When InSc5Al2N8 (space group I-4m2) is calculated with PET-OMat-S (machine-learned potential), the average volume per atom is 13.7 Å³/atom.
Measurements on MnNiSb (F-43m) find a volume of 17.23 Å³/atom (diffraction). When half-Heusler MnNiSb (space group F-43m, No. 216) is calculated with MACE-MPA-0 (machine-learned potential), the average volume per atom is 17.3 Å³/atom.
As measured, unstrained K2Zn6O7 (P42nm) has a volume of 13.20 Å³/atom (diffraction). We ran PBEsol on K2Zn6O7 (space group P42/mnm) (-0.75% biaxial strain in the (100) plane) and found that its average volume per atom is 12.9 Å³/atom.
In experiments on SiO2 (P3221) at ambient pressure, the volume is 12.56 Å³/atom (diffraction). We ran rigid-ion Morse (force field) on SiO2 (space group P3221) (at 9 GPa) and found that its average volume per atom is 10.9 Å³/atom.
When BiBr2F2Na (space group P4mm, No. 99) is calculated with PBE+D3, the average volume per atom is 19.8 Å³/atom.
We ran PET-OMAD-S (machine-learned potential) on Al3Cu3F6N2 (space group P-4m2, No. 115) (at 8 GPa) and found that its average volume per atom is 9.7 Å³/atom.
As measured, Sb (P63/mmc) has a volume of 25.11 Å³/atom (diffraction). When antimony (space group P6_3/mmc, No. 194) is calculated with rev-vdW-DF2, the average volume per atom is 27.1 Å³/atom.
When SiSn7 (space group Cm, No. 8) (+1.5% biaxial strain in the (001) plane) is calculated with PBEsol, the average volume per atom is 33.3 Å³/atom.
We ran PET-MAD-S 1.6 (machine-learned potential) on CHfNNb (space group R3m, No. 160) (-1.5% uniaxial strain along [0001]) and found that its average volume per atom is 11.5 Å³/atom.
We ran PBE on Sr2TiRuO6 (space group P4/mmm) (-3% uniaxial strain along [100]) and found that its average volume per atom is 12.1 Å³/atom.
When CdHgS4Zn2 (space group P3m1, No. 156) is calculated with PBE, the average volume per atom is 23.2 Å³/atom.
We ran PET-MAD-S 1.6 (machine-learned potential) on In5P4Sb (space group Imm2, No. 44) and found that its average volume per atom is 27.3 Å³/atom.